First-principles data

CeCo3B2 in P6/mmm by HSE06+D3 -> ΘD 580 K [observed: Debye temperature 278 K (calorimetric, specific heat)]
SrAuSi3 in I4mm by HSEsol -> ΘD 343 K [observed: Debye temperature 410 K (BaNiSn3 type, polycrystal, calorimetric, specific heat)]
SmPd2Al3 in P6/mmm by r²SCANh -> ΘD 398 K
Eu2O2(SO4) (europium oxysulfate) in C2/c, No. 15 by B3LYP -> ΘD 383 K [observed: Debye temperature 360 K (powder, calorimetric, common value for Y, La, Eu compounds, ±50 K)]
antimonselite (diantimony triselenide) by HSEsol -> ΘD 173 K [observed: Debye temperature 240 K (80 K)]
hexagonal tantalum diboride by r²SCAN0 -> ΘD 678 K [observed: Debye temperature 545 K]
Yb (ytterbium) in Fm-3m, No. 225 by HSE06+D3 -> ΘD 128 K [observed: Yb (α): Debye temperature 118 K (0 K, from elastic constants)]
Magnéli phase tetravanadium heptoxide by HSE06+D3 -> ΘD 709 K [observed: Debye temperature 729 K]
huntite-type yttrium aluminium borate by B3LYP -> ΘD 791 K [observed: Debye temperature 820 K (calorimetric, approximate value, from 1.5-25 K data, specific heat)]
cubic BaSnO3 in Pm-3m by HSE06 hybrid DFT -> ΘD 516 K [observed: Debye temperature 522 K (cubic, ceramic, from elastic constants, about 95% dense, ultrasonic pulse-echo)]
YNiGe3 in Cmmm, No. 65 by PBE0 -> ΘD 413 K [observed: Debye temperature 236 K (from the heat capacity, on a single crystal)]
CsCl-type thallium monobromide by B3LYP -> ΘD 89.3 K [observed: Debye temperature 115 K]
tetragonal thallium monoselenide by HSE06+D3 -> ΘD 158 K [observed: Debye temperature 180 K (tetragonal)]
CaMgSi (calcium magnesium silicide) in Pnma, No. 62 by PBE0 -> ΘD 514 K
alpha-yttrium by HSEsol -> ΘD 269 K [observed: Debye temperature 268 K (0 K, calorimetric)]
YNiSi3 in Cmmm, No. 65 by HSE06 hybrid DFT -> ΘD 586 K [observed: Debye temperature 466 K (orthorhombic Cmmm, single crystal, calorimetric, thermal relaxation calorimetry)]